Computed values

- cubic SnSi$_{7}$ (P$\bar{4}$3m, cubic), (001) in-plane biaxial strain of +1%, no out-of-plane cell relaxation: GFN1-xTB (tight binding) energy difference ΔE with respect to the unstrained lattice 2.608 meV atom⁻¹, avg. in-plane stress (+ = tension) 1.769 GPa
- Au2GePSb (Amm2): DFT-PBEsol electronic density of states near the Fermi level (within about 0.2 eV) 0.384 states/eV per atom
- TiHfS2Se2 (P3m1): rev-vdW-DF2 ρ 5.681 g/cm^3, average nearest-neighbor distance 2.527 Å, unit-cell edge length a 3.573 Å, lattice constant c 11.86 Å, average Hf-site bond length (6 nearest neighbors) 2.588 Å
- YSc2GaN4 (I4/mmm): DFT (LDA) m$_{e}$* 0.29 mₑ
- titania-II: DFT-HSE06 computed band gap 4.03 eV; vs measured: TiO2 (Pbcn): band gap = 3.18 eV (powder, nanostructure, valence-loss EELS and UV-VIS diffuse reflectance)
- hexagonal HfTaN$_{2}$ (P$\bar{6}$m2, hexagonal), at p = 6 GPa: DFT-PBEsol relative change in volume ΔV/V$_{0}$ -1.780 %
- monoclinic In$_{3}$AlN$_{4}$ (Pm, monoclinic), uniaxial strain ∥ [010]: -1.5%: HSE06@PBE computed minimum vertical band gap 1.194 eV
- tetragonal La$_{2}$AlRuS$_{6}$ (P4/mmm, tetragonal): DFT (LDA) ρ 5.163 g/cm^3, average nearest-neighbor distance 2.474 Å, unit-cell edge length a 4.555 Å, lattice constant c 9.276 Å, average S-site bond length (2 nearest neighbors) 2.291 Å
- orthorhombic Na$_{3}$PAs$_{2}$Cl$_{2}$ (Fmm2, orthorhombic): PET-OMAD-S (machine-learned potential) frequency of the lowest Γ-point optical mode (negative values denote imaginary frequencies) -121.4 1/cm
- Heusler YAu2In (Fm-3m): DFT-r2SCAN (remark: without LO-TO splitting) highest optical phonon frequency at Γ 147 1/cm
- rhombohedral PbMgS$_{2}$ (R3m, rhombohedral): rev-vdW-DF2 m$_{e}$* 0.55 mₑ
- hexagonal CdSnS$_{2}$ (P$\bar{6}$m2, hexagonal): optB88-vdW volume 31.2 Å³ per atom
- orthorhombic Ga$_{2}$AlN$_{3}$ (Immm, orthorhombic), uniaxial strain ∥ [001]: +0.5%: r2SCAN+D3(BJ) computed minimum vertical band gap 1.955 eV; vs measured: Ga2AlN3 (alloy, P63mc): band gap = 4.09 eV (film, photoluminescence peak)
- hexagonal MoReS$_{4}$ (P$\bar{6}$m2, hexagonal), constrained to the MoReSe$_{4}$ lattice: vdW-DF electronic density of states near the Fermi level (within about 0.2 eV) 0.447 states/eV per atom
- tetragonal Rb$_{2}$CuBiF$_{6}$ (P4/mmm, tetragonal), constrained to the K$_{2}$CuBiF$_{6}$ lattice: DFT-PBEsol average nearest-neighbor distance 2.341 Å, average Rb-site bond length (4 nearest neighbors) 2.810 Å
- orthorhombic Sn$_{5}$ZnP$_{2}$BiAs (Amm2, orthorhombic): DFT-PBEsol ρ 6.446 g/cm^3, average nearest-neighbor distance 2.612 Å, unit-cell edge length a 7.200 Å, lattice parameter b 8.002 Å, lattice constant c 8.985 Å, avg. 1NN shell distance (Sn site) 2.861 Å
- orthorhombic WMoSe$_{4}$ (Pmmn, orthorhombic), uniaxial strain ∥ [001]: -4.5%: GFN1-xTB (tight binding) computed band gap 1.22 eV; vs measured: Mo0.5W0.5Se2 (monolayer, P63/mmc): optical gap = 1.65 eV (monolayer, 12 K, photoluminescence)
- GeBiSbTe₄ (No. 160), biaxially strained by +1.6% in the (0001) plane: rVV10 volume 33.1 Å³ per atom
- trigonal Ga$_{2}$NP (P3m1, trigonal), -1% (0001) biaxial strain: DFT-PBE (0001) out-of-plane strain 0.456 %
- tetragonal InBN$_{2}$ (P$\bar{4}$m2, tetragonal): DFT-HSE06 computed band gap 1.99 eV
- cubic Ti$_{3}$FeAl$_{2}$B (Fd$\bar{3}$m, cubic): DFT-PBE volume 14.0 Å³ per atom
- orthorhombic Ta$_{2}$O$_{5}$ (tantala) (Cmmm, orthorhombic), uniaxial strain ∥ [001]: +3%: MACE-MPA-0 (machine-learned potential) volume 14.5 Å³ per atom; vs measured: unstrained Ta2O5 (Pmmm): volume = 12.73 Å³/atom (diffraction)
- 1T-SnSSe: PBE+D3(BJ) (remark: without LO-TO splitting) highest optical phonon frequency at Γ 306 1/cm
- Y4MnCuTi2O12 (P-1): MACE-MPA-0 (machine-learned potential) volume 12.0 Å³ per atom